beryl (Be3Al2Si6O18) / r²SCAN / unit-cell parameter a: 9.216 Å; vs experiment: a = 9.22, c = 9.22 Å
3R-zirconium dichloride / HSE / unit-cell parameter a: 3.387 Å / unit cell dimension c: 22.328 Å; vs experiment: a = 3.382, c = 19.378 Å (3-layer polytype, single crystal, single-crystal X-ray diffraction)
ytterbium nickel phosphide (Yb2Ni12P7) [P-6] / r2SCANh / unit-cell parameter a: 8.968 Å / unit cell dimension c: 3.614 Å; vs experiment: a = 9.051, c = 3.658 Å (diffraction)
monoclinic germanium phosphide [C2/m] / GGA-PBE / unit-cell parameter a: 17.157 Å / cell length b: 3.659 Å / unit cell dimension c: 9.933 Å / interaxial angle β: 109.43 deg; vs experiment: a = 15.195, b = 3.634, c = 9.194 Å (single crystal, single-crystal X-ray diffraction, on the paper's own axes)
parascandolaite (potassium magnesium trifluoride) / SCAN / unit-cell parameter a: 3.956 Å; vs experiment: a = 4 Å (perovskite)
thorium selenide (Th2Se5) [Pbcn] / revTPSS / unit-cell parameter a: 7.965 Å / cell length b: 10.693 Å / unit cell dimension c: 7.968 Å; vs experiment: a = 7.922, b = 10.716, c = 7.938 Å (diffraction, on the paper's own axes)
C15 NbCr2 [Fd-3m] / GGA-PBEsol / unit-cell parameter a: 6.870 Å; vs experiment: a = 6.99 Å
hexagonal chromium monohydride [P63/mmc] / SCAN / unit-cell parameter a: 2.790 Å / unit cell dimension c: 4.503 Å; vs experiment: a = 2.727 Å (hcp)